Computed values

compound  space group  case  theory  remark  result  measured
Lu<sub>3</sub>BiN  Pm-3m  -  PBE  -  ρ 11.76 g/cm^3; E<sub>compound</sub> − E<sub>competing</sub> phases 208 meV/atom; atomization energy per atom 4.86 eV per atom; DOS at the Fermi level 0.98 per eV per atom  -
RbNaCu<sub>2</sub>O<sub>4</sub>  P2<sub>1</sub>/m  -  r2SCAN+rVV10  -  mean atomic volume 15.6 Å3/atom  -
Co<sub>2</sub>ZrGe  Fm-3m  -  r2SCAN  -  ρ 8.51 g/cm^3; atomization energy per atom 5.18 eV per atom; DOS at the Fermi level 0.183 per eV per atom  -
HeAl<sub>2</sub>F<sub>6</sub>  Fd-3m  start: r²SCAN  GW (G0W0 from r2SCAN)  -  calculated E<sub>gap</sub> 14.44 eV  -
Ca<sub>2</sub>La<sub>2</sub>C  R-3m  -  r2SCAN+rVV10  -  ρ 3.73 g/cm^3; atomization energy per atom 4.23 eV per atom; DOS at the Fermi level 0.83 per eV per atom  -
GdLuO<sub>2</sub>Te  Cmce  -  r2SCAN  -  E<sub>form</sub> -3.17 eV per atom  -
Li<sub>2</sub>MgMnN<sub>2</sub>  P4/nmm  -  r2SCAN  -  mean atomic volume 10.6 Å3/atom  -
CoCrO(PO<sub>4</sub>)  Imma  -  r2SCAN+U  -  ρ 4.22 g/cm^3; E<sub>compound</sub> − E<sub>competing</sub> phases 29 meV/atom  -
Ti<sub>2</sub>Cu<sub>2</sub>Be<sub>15</sub>  R-3m  -  PET-MAD corrected by r2SCAN  -  latent heat of fusion per unit volume of the cold crystal 4.10 kJ/cm³  -
NaUSn<sub>6</sub>  Fm-3m  -  PBE  -  largest local moment 2.01 Bohr magnetons; J<sub>s</sub> 0.00 T; magnitude of the spin polarization at the Fermi level 0.0 %; energy of the lowest non-ferromagnetic order relative to the ferromagnetic state -30 meV per magnetic atom  -
SrMg<sub>2</sub>Bi<sub>2</sub>  P-3m1  -  r2SCAN  -  mean atomic volume 32.0 Å3/atom  -
Mn<sub>5</sub>O<sub>8</sub>  C2/m  -  a learned potential, harmonic, on a structure that the potential relaxed and DFT didn't  -  frequency of the softest zone-centre optic mode with a machine-learning interatomic potential (negative when imaginary) 180 1/cm; maximum phonon frequency at Γ from a machine-learned interatomic potential (no NAC) 668 1/cm; phonon ω<sub>min</sub> over cell-doubling q (ML potential, < 0 if imaginary) 62 1/cm; most negative phonon frequency (MLIP, 0 if no imaginary modes) 0 1/cm; MLIP maximum phonon frequency 688 1/cm; average phonon frequency from a machine-learning interatomic potential 396 1/cm  -
Na<sub>2</sub>C<sub>2</sub>O<sub>4</sub>  Immm  -  HSE06  -  mean atomic volume 12.3 Å3/atom  Na2C2O4 (P21/c): volume = 11.71 Å³/atom (140 K, diffraction)
Nb<sub>2</sub>Br<sub>7</sub>F<sub>3</sub>  C2  -  r2SCAN+rVV10  -  mean atomic volume 28.2 Å3/atom  -
MoReFeB<sub>2</sub>  Cmmm  -  PBE  -  E<sub>form</sub> -0.34 eV per atom  -
ordered MnIn<sub>0.25</sub>Al<sub>0.75</sub>  Pmmm  -  r2SCAN  -  ρ 5.74 g/cm^3; E<sub>compound</sub> − E<sub>competing</sub> phases 33 meV/atom; atomization energy per atom 3.48 eV per atom; DOS at the Fermi level 0.42 per eV per atom  -
RbLuTa2O7  R3  -  r2SCAN  -  E<sub>form</sub> -3.06 eV per atom  -
LaFeI<sub>5</sub>Br  P1  -  r2SCAN+U+rVV10  -  ρ 4.75 g/cm^3; E<sub>compound</sub> − E<sub>competing</sub> phases 115 meV/atom  -
CaLu2S4  Pnma  -  HSE06  -  calculated direct band gap 2.66 eV; ρ 5.22 g/cm^3; E<sub>compound</sub> − E<sub>competing</sub> phases 75 meV/atom  density = 5.41 g/cm³ (orthorhombic)
BeSiO3  Ama2  -  r2SCAN0  -  magnetic moment per atom 0.00 μ_B/atom  -
Mn<sub>2</sub>GeO<sub>4</sub>  I-42d  -  a study of an altermagnet's splitting in HSE06 (with PBEsol's k-mesh correction)  from a coarse k-mesh  average altermagnetic spin splitting (HSE06) 0.032 eV  -
FeAl<sub>2</sub>B<sub>2</sub>  Fmmm  -  r2SCAN  -  ρ 4.10 g/cm^3; E<sub>compound</sub> − E<sub>competing</sub> phases 380 meV/atom; atomization energy per atom 4.66 eV per atom; DOS at the Fermi level 0.28 per eV per atom  -
Nd3CoNi2Ga3  P-6  -  PBE  -  shear modulus 23.7 GPa; elastic modulus (E) 65 GPa  -
NaFeO3  Pm-3m  -  r2SCAN  -  E<sub>form</sub> -1.34 eV per atom  -
LiRaSF  P4/nmm  -  r2SCAN  -  E<sub>form</sub> -2.68 eV per atom  -
K<sub>2</sub>MnPdF<sub>6</sub>  I4/mmm  -  r2SCAN+U  -  magnetic moment per atom 0.00 μ_B/atom  -
Ba<sub>2</sub>PtH<sub>2</sub>  I4/mmm  -  HSE06  -  calculated direct band gap 1.81 eV  -
Tl<sub>2</sub>Hf<sub>3</sub>Se<sub>4</sub>Br<sub>6</sub>  R-3  -  HSE06  -  calculated direct band gap 1.24 eV  -
KVO<sub>3</sub>  C2/c  -  HSE06  -  calculated E<sub>gap</sub> 4.31 eV  KVO3 (Pbcm): band gap = 3.1 eV (powder, 295 K, diffuse reflectance)
tetragonal CsAuCl3 perovskite  I4/mmm  -  r2SCAN  -  ρ 4.74 g/cm^3; E<sub>compound</sub> − E<sub>competing</sub> phases -21 meV/atom; atomization energy per atom 2.87 eV per atom  -
Sr<sub>2</sub>CuPdO<sub>4</sub>  P2<sub>1</sub>/m  -  r2SCAN  -  E<sub>form</sub> -1.86 eV per atom  -
fluoborite (Mg<sub>3</sub>(BO<sub>3</sub>)F<sub>3</sub>)  -  -  PBE  -  mean atomic volume 10.8 Å3/atom  volume = 10.41 Å³/atom (diffraction)